Q: What does MS-B86bl give for the (110) facet of Cr3Pd2 [#139] (t_film = 5.9 Å) (remark: doubtful)?
A: The net magnetization is 1.44 μB/atom.

Q: What does PBEsol give for the (100) surface of PbSbO2I [Cmcm] (11.5 Å film)?
A: The ionization potential is 5.98 eV.

Task: estimate the HSE06 result for scandium incorporated on the zirconium sublattice (ScZr) in ZrZn3 [#194] (sublattice concentration 1/6) (remark: doubtful: it includes the strain energy of another functional's geometry).
Answer: ΔE_sub -0.07 eV

Q: What does PBEsol give for Li6Ce2BiAs3 [Cm]?
A: The computed energy gap is 0.00 eV.

Task: estimate the PBEsol result for a (010) film of MgZrNi2 (about 10 Å thick (on the ordered crystal's own axes), with Zn for the outermost Mg).
Answer: electron work function 3.92 eV

Task: estimate the SG4 result for the (001) surface of InI2 [Pnna] (5.5 Å film).
Answer: ionization potential 6.01 eV

Task: estimate the PBEsol result for Nb2Te3 [#11] (remark: doubtful: it relaxed to a cell whose proportions differ from the given one's by over 8%).
Answer: DOS near EF (about ±0.4 eV) 0.510 states/eV per atom

Task: estimate the evGW0@PBEsol result for H3CdSBr3 [#1].
Answer: computed energy gap 4.47 eV

Q: What does HSE06 give for Cu2ZnGa2Se3S2 [Cm] (remark: doubtful: it includes the strain energy of another functional's geometry)?
A: The E_mix (ref. Cu2ZnGa2S5 and Cu2ZnGa2Se5, both Cm) is -0.224 meV atom⁻¹.

Q: What does HISS+SOC give for the (001) facet of Sr8N4O [#216] (t_film = 10.8 Å) (remark: doubtful: it includes the strain energy of another functional's geometry)?
A: The surface energy σ is 0.49 J m⁻².

Q: What does LDA give for hydrogen incorporated on the oxygen sublattice (HO) in α-silver gallium oxide [#166] (sublattice concentration 1/14) (remark: doubtful: it includes the strain energy of another functional's geometry)?
A: The ΔE_sub is 4.26 eV.

Q: What does r²SCAN give for Y3Au2Ga [P4/mmm]?
A: The volume per atom is 23.0 Å³/atom.

Task: estimate the TASK result for a neutral vacant iron site (VFe) in LaMnFeSi2 [#119] (25-atom supercell).
Answer: DOS near EF (about ±0.4 eV) 0.554 states/eV per atom, spin polarization near EF -42.28 %, total magnetic moment per cell 29.45 μ_B and max. atomic spin moment ms 3.798 μ_B

Q: What does PBEsol give for a neutral vacant oxygen site (VO) in K5PdO2I [#123] (36-atom supercell, elemental reference states)?
A: The formation energy is 4.13 eV.

Q: What does PBEsol give for copper incorporated on the gold sublattice (CuAu) in A15 Zr3Au (sublattice concentration 1/8)?
A: The DOS near EF (about ±0.4 eV) is 1.050 states/eV per atom.

Task: estimate the PBEsol result for the (11-20) facet of IrCo2Ni [#187] (t_film = 3.9 Å).
Answer: DOS near EF (about ±0.2 eV) 1.504 states/eV per atom, spin polarization near EF -42.48 % and max. atomic spin moment ms 1.965 μ_B

Q: What does r²SCAN give for the (11-20) facet of CrTi2ZrN4 [#160] (t_film = 7.6 Å) (remark: doubtful)?
A: The surface energy σ is 2.57 J m⁻².

Task: estimate the PBEsol result for lithium incorporated on the indium sublattice (LiIn) in delafossite silver indium oxide [#166] (sublattice concentration 1/7).
Answer: ΔE_sub 2.03 eV

Q: What does MS-B86bl give for mercury incorporated on the silver sublattice (HgAg) in Fr3Ag3Sb2 [#166] (sublattice concentration 1/12) (remark: doubtful: it includes the strain energy of another functional's geometry)?
A: The ΔE_sub is 0.50 eV.

Q: What does HSE06 give for a (001) thin film of Rh4Pd (parent-cubic {110} orientation, thickness of about 14 Å, with replacement of the outermost rhodium by platinum)?
A: The DOS near EF (about ±0.2 eV) is 0.999 states/eV per atom.

Task: estimate the MACE-MPA-0 (machine-learned potential) result for a neutral Sc interstitial in Y6ScInN8 [P2/m] (32-atom cell, from the pure elements).
Answer: formation energy 4.28 eV

Task: estimate the r2SCAN+SOC result for the (010) facet of Rb2AgTaS4 [#70] (t_film = 6.8 Å) (remark: doubtful: it includes the strain energy of another functional's geometry).
Answer: surface energy σ 0.19 J m⁻²

Q: What does HSE06 give for tellurium incorporated on the bismuth sublattice (TeBi) in K4ZnBi2 [#20] (sublattice concentration 1/8)?
A: The computed widest band gap in the vicinity of the Fermi level is 0.516 eV and the computed highest occupied to lowest unoccupied eigenvalue gap is 0.000 eV.

Task: estimate the r2SCAN-L result for lead incorporated on the magnesium sublattice (PbMg) in Mg2Au9Ag [#123] (sublattice concentration 1/4).
Answer: DOS near EF (about ±0.4 eV) 0.303 states/eV per atom

Task: estimate the r2SCAN+D3(BJ) result for a neutral vacant sulfur site (VS) in Hf2TiS2Se4 [#164] (36-atom supercell, elemental reference states).
Answer: formation energy 2.56 eV

Task: estimate the r²SCAN result for tantalum incorporated on the hafnium sublattice (TaHf) in HfPt2Ni [#123] (sublattice concentration 1/8).
Answer: cell parameter a 3.930 angstrom, c 3.880 angstrom, ⟨d⟩ from the doped site to its 12 NNs 2.733 angstrom and lattice volume change on a per-atom basis -0.327 %

Task: estimate the vdW-DF2 result for ordered Ga6Te1.5Se1.5S2 [#10].
Answer: computed energy gap 0.00 eV

Q: What does r²SCAN give for a neutral indium-on-palladium antisite (InPd) in ordered ZrPdAgIn0.5Al0.5 [#115] (32-atom supercell) (remark: doubtful: the result may have an error that comes from the set-up or the analysis)?
A: The mean outward NN displacement Δr around the defect is 0.042 angstrom.

Task: estimate the PBEsol result for BaVS3 (barium vanadium sulfide) [#36].
Answer: volume per atom 20.8 Å³/atom
As measured, it has a volume of 21.73 Å³/atom (diffraction).

Q: What does PBEsol give for TaMn2B4 [#71]?
A: The volume per atom is 8.6 Å³/atom.

Task: estimate the r²SCAN result for sulfur incorporated on the gallium sublattice (SGa) in Ga2Te5 (digallium pentatelluride) [#87] (sublattice concentration 1/8).
Answer: ΔE_sub 2.62 eV

Task: estimate the PBEsol result for CoPt4Ni [#123].
Answer: DOS near EF (about ±0.2 eV) 1.234 states/eV per atom, spin polarization near EF -45.57 % and max. atomic spin moment ms 1.997 μ_B